Computed values

Task: estimate the SevenNet-0 (machine-learned potential) result for AgCuIn4 (I422).
Answer: volume 22.0 Å³/atom

Q: What does PBEsol give for ZrCrCN (P3m1)?
A: The volume is 10.6 Å³/atom.

Measurements on NaAgO (I4/mmm) find a volume of 17.43 Å³/atom (diffraction).
Q: What does MACE-MPA-0+D3(BJ) (machine-learned potential) give for NaAgO (I4/mmm)?
A: The volume is 17.4 Å³/atom.

Task: estimate the PBE result for ordered Ge1.5Si1.5N4 (Pm).
Answer: volume 11.6 Å³/atom

As measured, Ge2N2O (Cmc21) has a volume of 13.68 Å³/atom (diffraction).
Task: estimate the MACE-MPA-0 (machine-learned potential) result for Ge2N2O (Cmc2_1).
Answer: volume 14.2 Å³/atom

Task: estimate the EAM (force field) result for NiCu3 (Pmmm).
Answer: volume 11.7 Å³/atom

Task: estimate the PBEsol result for Au4CoCuSn2 (I4mm).
Answer: volume 16.9 Å³/atom

Q: What does PBEsol give for Ti5MoN6 (C2/m)?
A: The volume is 9.4 Å³/atom.

Q: What does PET-OMat-S (machine-learned potential) give for Hf2NbC3 (Immm)?
A: The volume is 12.1 Å³/atom.

Task: estimate the PET-MAD-S 1.6 (machine-learned potential) result for Ag10P2S8ICl3 (Cm).
Answer: volume 22.1 Å³/atom

Measurements on ZrO2 (Pca21) find a volume of 11.28 Å³/atom (diffraction).
Task: estimate the r²SCAN result for polar orthorhombic ZrO2.
Answer: volume 11.4 Å³/atom

Task: estimate the PET-OMat-S (machine-learned potential) result for MoC (P6_3/mmc).
Answer: volume 10.5 Å³/atom

Task: estimate the r²SCAN result for Pb9Cd3Se4S2Te6 (C2/m).
Answer: volume 29.9 Å³/atom

When AgGaSe2 (I-42d) is measured, the volume is 24.26 Å³/atom (diffraction).
Q: What does LDA give for chalcopyrite AgGaSe2 (I-42d)?
A: The volume is 23.8 Å³/atom.

Experiment gives PtSi (Pnma) a volume of 14.95 Å³/atom (diffraction).
Q: What does MACE-MPA-0 (machine-learned potential) give for orthorhombic PtSi?
A: The volume is 15.2 Å³/atom.

Q: What does PBEsol give for ordered Sn0.5Ge0.5O2 (I4_1md)?
A: The volume is 10.8 Å³/atom.

Task: estimate the SevenNet-0 (machine-learned potential) result for Ge2Bi2Se2Te3 (Cm).
Answer: volume 31.4 Å³/atom

Measurements on BiOBr (P4/nmm) find a volume of 20.64 Å³/atom (diffraction).
Task: estimate the LDA result for tetragonal BiOBr.
Answer: volume 19.8 Å³/atom

Task: estimate the MACE-MPA-0+D3(BJ) (machine-learned potential) result for SnZnTe2 (R3m).
Answer: volume 31.6 Å³/atom

Task: estimate the PET-OMAD-S (machine-learned potential) result for ScHfSi (P6_3/mmc).
Answer: volume 18.0 Å³/atom

Q: What does MACE-MPA-0 (machine-learned potential) give for YNiAl (P-62m)?
A: The volume is 18.4 Å³/atom.

Task: estimate the SevenNet-0 (machine-learned potential) result for RuRh3Ni2 (C2/m).
Answer: volume 13.2 Å³/atom

Q: What does PBE give for MgZn2Cd3O6 (P3m1)?
A: The volume is 14.5 Å³/atom.

Q: What does PBE give for ordered LuGa0.5Al0.5O3 (R3)?
A: The volume is 11.1 Å³/atom.

Q: What does SevenNet-0 (machine-learned potential) give for YSiGeTaO8 (I-4)?
A: The volume is 10.6 Å³/atom.

Q: What does PBEsol give for Nb2AlC MAX phase (P6_3/mmc)?
A: The volume is 14.3 Å³/atom.

Experimentally, HfO2 (P21/c) has a volume of 11.53 Å³/atom (diffraction).
Q: What does MACE-MPA-0 (machine-learned potential) give for rutile HfO2 (P42/mnm)?
A: The volume is 12.7 Å³/atom.

Task: estimate the PET-OMat-S (machine-learned potential) result for CoNi2Al3 (Cmmm).
Answer: volume 11.9 Å³/atom

Task: estimate the PBEsol result for HfZr2Sn3N8 (C2/m).
Answer: volume 13.3 Å³/atom

Task: estimate the PBEsol result for ordered ZnSn0.5Si0.5O3 (R3).
Answer: volume 10.2 Å³/atom

Task: estimate the PBEsol result for TaNbO5 (C2/m).
Answer: volume 13.8 Å³/atom

Q: What does PBEsol give for ordered Ge0.5Si0.5O2 (C222_1)?
A: The volume is 14.6 Å³/atom.